DFT results

Q: What does r2SCAN+D4 give for a neutral vacant indium site (site 3 of 5) in orthorhombic ordered InP$_{0.5}$As$_{0.5}$ in Pmm2, no. 25 (32-atom cell)?
A: The maximum atom-resolved spin moment is 0.304 μB.

Task: estimate the PBEsol result for trigonal KAgRuF$_{6}$ in P312, no. 149.
Answer: maximum atom-resolved spin moment 1.235 μB

Q: What does HSE12 give for neutral interstitial helium in tetragonal Ba$_{2}$Cu$_{2}$CoO$_{2}$S$_{2}$ in I4/mmm, no. 139 (36-atom cell)?
A: The maximum atom-resolved spin moment is 2.613 μB.

Q: What does HISS give for Ru substituting for Hf in cotunnite HfO2 in Pnma (1 in 8) (remark: doubtful: differences from other cells or methods may come from unequal k-meshes, smearings or other settings)?
A: The maximum atom-resolved spin moment is 1.372 μB.

Q: What does PBEsol+U give for Cs2UI4Br2 in I4/mmm?
A: The maximum atom-resolved spin moment is 2.122 μB.

Q: What does PBEsol give for molybdenum substituting for silicon in cubic strontium metasilicate in Pm$\bar{3}$m, no. 221 (1 in 8) (remark: doubtful: differences from other cells or methods may come from unequal k-meshes, smearings or other settings)?
A: The maximum atom-resolved spin moment is 1.111 μB.

Task: estimate the r2SCAN result for the (100) surface of VNbO4 in P-421m (4.7 Å film).
Answer: maximum atom-resolved spin moment 1.815 μB

Q: What does HSE06 give for tetragonal EuBi$_{2}$O$_{4}$Cl in P4/mmm, no. 123?
A: The maximum atom-resolved spin moment is 5.909 μB.

Task: estimate the r2SCAN result for magnesium substituting for aluminum (site 1 of 3) in rhombohedral Al$_{7}$NAs$_{6}$ in R3, no. 146 (1 in 21).
Answer: maximum atom-resolved spin moment 0.055 μB

Task: estimate the r2SCAN result for orthorhombic CuCoGaO$_{4}$ in Imma, no. 74 (remark: not the ground state).
Answer: maximum atom-resolved spin moment 2.745 μB

Q: What does HISS give for cobalt substituting for platinum (5-fold site) in tetragonal GdPt$_{2}$Si$_{2}$ in P4/nmm, no. 129 (12.5% Co)?
A: The maximum atom-resolved spin moment is 7.149 μB.

Task: estimate the HSE06+D3(BJ) result for a two-dimensional crystal of low-temperature chromium triiodide (2 layers).
Answer: maximum atom-resolved spin moment 3.321 μB

Task: estimate the PBEsol result for elpasolite Rb$_{2}$NaCrF$_{6}$.
Answer: maximum atom-resolved spin moment 2.496 μB

Task: estimate the LDA result for tetragonal K$_{16}$Au$_{4}$TeCl$_{11}$ in I4/mmm, no. 139.
Answer: maximum atom-resolved spin moment 0.766 μB

Q: What does HSE06 give for a (110) film of TiVO4 (about 14 Å thick ({112} on the underlying tetragonal axes), with S for the outermost O)?
A: The maximum atom-resolved spin moment is 1.092 μB.

Task: estimate the r2SCAN result for triclinic Li$_{6}$Ta$_{6}$O$_{17}$N in P1, no. 1.
Answer: maximum atom-resolved spin moment 0.662 μB

Task: estimate the PBEsol result for SrMnF5 in C2/c (remark: not the ground state).
Answer: maximum atom-resolved spin moment 3.308 μB

Task: estimate the r2SCAN+D3(BJ) result for the (111) surface of Rb2ReCl6 in Fm-3m (5.7 Å film) (remark: not the ground state).
Answer: maximum atom-resolved spin moment 2.061 μB

Task: estimate the r2SCAN result for tetragonal MgMn$_{5}$O$_{8}$ in I$\bar{4}$m2, no. 119 (remark: not the ground state).
Answer: maximum atom-resolved spin moment 4.414 μB

Q: What does r2SCAN give for the (010) surface of LaCu2F6 in C2/m (8.1 Å film)?
A: The maximum atom-resolved spin moment is 0.594 μB.

Task: estimate the HSE06 result for a (11$\bar{2}$0)-oriented film of rubidium hexafluororuthenate(V) (about 8 Å thick, with Br for the outermost F).
Answer: maximum atom-resolved spin moment 1.805 μB

Q: What does DSH give for strontium substituting for rubidium (12-fold site) in cubic Rb$_{3}$CrH$_{6}$ in Fm$\bar{3}$m, no. 225 (1 in 12)?
A: The maximum atom-resolved spin moment is 3.151 μB.

Task: estimate the r2SCAN+rVV10 result for neutral interstitial hydrogen in monoclinic Ge$_{2}$OF$_{4}$ in Cc, no. 9 (28-atom cell) (remark: doubtful: the result may have an error that comes from the set-up or the analysis).
Answer: maximum atom-resolved spin moment 0.169 μB

Task: estimate the r2SCAN result for a neutral vacant gold site in cubic Sr$_{2}$AuSb in Fm$\bar{3}$m, no. 225 (32-atom cell).
Answer: maximum atom-resolved spin moment 0.051 μB

Q: What does r2SCAN give for scandium substituting for strontium in cubic Sr$_{6}$TiO$_{8}$ in Fm$\bar{3}$m, no. 225 (1 in 12)?
A: The maximum atom-resolved spin moment is 0.677 μB.

Task: estimate the PBEsol result for KCrO2 in P63/mmc (remark: not the ground state).
Answer: maximum atom-resolved spin moment 2.571 μB

Q: What does HSEsol give for magnesiocoulsonite (MgV$_{2}$O$_{4}$) (remark: not the ground state)?
A: The maximum atom-resolved spin moment is 1.862 μB.
In the lab, MgV2O4 (Fd-3m) shows an ordered moment of 0.47 μB (for V, the component along c, at a low temperature, by neutron diffraction, on a single crystal).

Q: What does HISS give for Sr2FePbO6 in P21/c (remark: not the ground state)?
A: The maximum atom-resolved spin moment is 3.597 μB.

Task: estimate the r2SCAN result for the (001) surface of Ni2PtF8 in C2/m (8.3 Å film) (remark: not the ground state).
Answer: maximum atom-resolved spin moment 1.728 μB

Task: estimate the PBEsol result for a (001) slab of tetragonal protactinium tetrachloride in I4$_{1}$/amd, no. 141 (11.2 Å film).
Answer: maximum atom-resolved spin moment 0.976 μB

Q: What does HSE06 give for potassium substituting for cesium in tetragonal Cs$_{2}$NaErF$_{6}$ in I4/mmm, no. 139 (1 in 6) (remark: not the ground state)?
A: The maximum atom-resolved spin moment is 2.955 μB.

Q: What does r2SCAN give for hexagonal BeY$_{3}$CrS$_{7}$ in P6$_{3}$, no. 173 (remark: not the ground state)?
A: The maximum atom-resolved spin moment is 2.839 μB.